Computed values

optPBE-vdW run on Zn3V2O8 (R-3m) finished: theoretical energy gap = 2.89 eV; vs observed: Zn3V2O8 (Cmce): band gap 2.96 eV (powder, UV-vis absorption edge with integrating sphere)